{"formula": "In2SnNi3", "sg": "P-6m2, hexagonal", "xc": "MACE-MPA-0 (machine-learned potential)", "remark": "without LO-TO splitting", "highest zone-center phonon frequency [cm-1]": 217}
{"formula": "HgNa2I4", "sg": "P-42m, tetragonal", "xc": "DFT-PBEsol", "remark": "without LO-TO splitting", "highest zone-center phonon frequency [cm-1]": 165}
{"formula": "NiBiSe", "sg": "P213", "xc": "PET-OMAD-S (machine-learned potential)", "shear modulus (Hill average) [GPa]": 42.83, "Young's modulus (Hill average) [GPa]": 111.6, "elastic constant C11 [GPa]": 159.2, "elastic constant C12 [GPa]": 62.32, "elastic constant C44 [GPa]": 39.45, "Poisson's ratio (Hill average)": 0.303}
{"formula": "rock-salt NaF", "sg": "Fm-3m", "case": "-3% uniaxial strain along [110]", "xc": "GW (G0W0 from PBEsol)", "computed band gap [eV]": 10.66, "experiment": "unstrained NaF (Fm-3m): optical gap 10.71 eV"}
{"formula": "Al3PN2", "sg": "I-4m2, tetragonal", "xc": "DFT-PBE", "volume [Å³/atom]": 13.4}
{"formula": "diamond (carbon)", "xc": "GFN1-xTB (tight binding)", "hole mass (harmonic mean over directions) [m_e]": 0.427, "experiment": "hole mass 1.1 m_e (diamond, single crystal, effective mass from Hall data, natural p-type, Hall measurements)"}
{"formula": "CsAu3S2", "sg": "P-3m1", "xc": "DFT-r2SCAN", "mean electron effective mass [m_e]": 0.38}
{"formula": "rock-salt titanium nitride", "xc": "DFT-r2SCAN", "electron-phonon coupling constant λ": 0.761, "electrons' mean free path at 300 K [nm]": 3.698}
{"formula": "B2 CuPd", "case": "+1% uniaxial strain along [110]", "xc": "MEAM (force field)", "energy relative to the unstrained cell [meV/atom]": 0.270, "uniaxial stress, positive in tension [GPa]": 0.714}
{"formula": "MoTiN", "sg": "I-4m2, tetragonal", "xc": "RPBE", "formation energy [eV/atom]": -0.69}
{"formula": "TiAl3-type Ni3Ta", "xc": "DFT-PBEsol", "elastic Debye temperature [K]": 421.4}
{"formula": "AlB2N3", "sg": "I-4m2, tetragonal", "case": "+0.8% biaxial strain in the (001) plane", "xc": "PBE+D3(BJ)", "mean electron effective mass [m_e]": 0.39}